CdInNaS₄Sr (P2/m, #10)
functional: r2SCAN+rVV10
crystal density: 4.37 g/cm3
E_coh: 3.74 eV/atom

Hf₅Hg₃N₃ (R3m, #160)
functional: r²SCAN
magnetization M: 0.00 μ_B/atom

BeN₂Ti (Pna2₁, #33)
functional: r2SCANh
calculated minimum direct band gap: 3.58 eV
crystal density: 3.67 g/cm3
energy relative to competing phases: 86 meV per atom

InGa3O6 (Cm), interstitial H
functional: derived from HSE06, and from a hydrogen-like model (on r2SCAN's band mass), and from the study of a defect (r2SCAN, against HSE06's band edges)
E_form(H⁺) at the H donor level: 1.28 eV

NiCrO3(SeO4) (P21)
functional: r2SCAN+U
shear modulus: 23 GPa
tensile modulus: 56 GPa

FS₇Se₈Si₇W (P1, #1), (011) surface plane
functional: r2SCAN+rVV10
surface formation energy: 0.51 J/m²

BeC₃CaSi₂ (P6₃/mmc, #194)
functional: DD-r2SCANH
calculated electronic band gap: 1.29 eV

BiPtTl (F-43m, #216)
functional: r2SCAN+rVV10
crystal density: 13.56 g/cm3
E_coh: 3.80 eV/atom
Fermi-level density of states: 0.412 per eV per atom

NaS₂Se₂SnSr₄ (P2/c, #13), neutral missing Se atom, Se-rich conditions
functional: r²SCAN
formation enthalpy: 5.03 eV

Na3Ge3TaSi2O14 (P321)
functional: r²SCAN
shear modulus: 39 GPa
tensile modulus: 98 GPa

B₁₈Ti₈V (P6/mmm, #191), interstitial O atom
functional: r²SCAN
O–host binding energy for a single guest atom: -2.28 eV
relaxation volume of one O interstitial: 11.3 Å3

PbCdBr4 (I41/a)
functional: a hybrid's calculation of manganese's light (HSE06 ΔSCF on r2SCAN+U's structure, scaled to measurement)
luminescence energy of divalent manganese: 2.28 eV

TlAsO2 (Ama2)
functional: r²SCAN
average volume per atom: 21.2 Å^3/atom

ordered Mo₄Ga₁.₂₅Al₁.₇₅B₄ (Cmm2, #35)
functional: r²SCAN
magnetization M: 0.00 μ_B/atom

Hf₃N₆Si₂ (P6₃/mmc, #194)
functional: r²SCAN
bulk modulus B0: 271 GPa

CI₂Y₂ (R-3m, #166)
functional: HSE06+D3
calculated minimum direct band gap: 1.49 eV
calculated Eg (with SOC): 0.75 eV
crystal density: 5.77 g/cm3
energy relative to competing phases: -15 meV per atom